Simulation summary

Crystal & Space group & measured & Theory & Remark & Result \\
\hline
InGaAs2 & Pca21 & - & r²SCAN+rVV10 & - & magnetization M 0.00 μB/atom \\
K$_4$TiSiAs$_4$ & I222 & - & r²SCAN+rVV10 & - & computed bandgap energy 0.88 eV \\
palmierite-type Sr$_3$V$_2$O$_8$ & - & band gap 3.75 eV (powder, UV-vis diffuse reflectance) & HSE06 & - & computed direct gap E$_g$^dir 5.47 eV \\
ZrNi$_4$In (1 0 0) surface & F-43m & - & r²SCAN & - & workfunction 3.79 eV \\
Ag$_8$CrV$_7$F$_{48}$ & C2/m & - & r²SCAN & - & formation energy from the elements -2.50 eV atom⁻¹ \\
HfN & P63/mmc & HfN (Fm-3m): Young's modulus 420 GPa (ceramic, 298 K, stoichiometric, porosity unknown); HfN (cubic, Fm-3m): shear modulus 202 GPa & r²SCAN & - & shear modulus of elasticity 190 GPa; tensile modulus 463 GPa \\
La$_3$GeTe$_2$ (0 0 1) surface & Immm & - & r²SCAN & on (001), next to Ge and La & r²SCAN barrier height ΔE‡ for dissociating adsorbed H$_2$ 0.43 eV; ΔE‡_diss from H$_2$(g) (r²SCAN) 0.3 eV; r2SCAN dissociative adsorption energy of H$_2$ (adjacent fragments) 0.09 eV; r2SCAN transition-state energy for H$_2$ dissociation 0.30 eV \\
LuWO$_4$Cl & P4/nmm & - & GW (G0W0 from r²SCAN) & - & computed bandgap energy 7.00 eV \\